Computed values

crystal, space group, case, expt., functional, remark, volume [Å³/atom]
SnAs3, Pmm2, -, -, MACE-MPA-0 (machine-learned potential), doubtful: it relaxed to a cell whose proportions differ from the given one's by over 8%, 23.9
LiLaOS, #129, -, -, PET-MAD-S 1.6+D3(BJ) (machine-learned potential), -, 17.2
Au₂CdI₄, #121, -, -, LDA+SOC, -, 33.0
HfHgCu₄, #216, -, -, PBEsol, -, 13.9
Zn₂SnSiAs₄, #121, -0.8% isotropic strain within the (001) plane, -, r2SCAN, -, 23.0
CoCN2, P63/mmc, -, -, r2SCAN, -, 8.8
MgZnCl4, I-4, -, -, r2SCAN, -, 27.3
Ba₂Zn, #139, -, -, r2SCAN, -, 43.7
alpha-BeSO₄, -, at 4.5 GPa, BeSO4 (I-4) at ambient pressure: volume 11.59 Å³/atom (diffraction), PBEsol, -, 10.5
Mg3HgS2Se2, R3m, -, -, PET-MAD-S 1.6 (machine-learned potential), -, 25.4
VCu₃Zn₂, #123, -, -, HISS, -, 12.7
Ga₃AlPAs₃, #38, -0.75% isotropic strain within the (001) plane, -, PBEsol, -, 21.9
MgAg₂SnS₄, #121, -, -, r2SCAN, -, 23.9
CdPbSnS₃, #31, -, -, PBEsol, -, 23.1
BaSrPtGa, #160, -, -, PBEsol, -, 34.5
Ca₂PdPtGe₆, #38, -, -, PET-OMat-S (machine-learned potential), -, 20.4
MgCdTe₂, #160, -3% [0001] uniaxial strain, -, PET-OMAD-S (machine-learned potential), -, 33.4
HfCuNi, #107, -, -, optPBE-vdW, -, 14.9
W2Co3Al, Cmmm, -, -, r2SCAN, "doubtful: a missing or small moment may come from starting with too little spin, or none", 12.4
NbNi₂Si₂, #139, -, -, vdW-DF2, -, 13.8
SnGe₃O₆, #146, at 1 GPa, -, r2SCAN+rVV10, -, 13.8
Al₆AsN₅, #157, -, -, r2SCAN, -, 11.9
CsRbLi3I5, Cm, -, -, HSE06, -, 38.6
LaPtAsO₆, #149, -, -, LDA, -, 12.5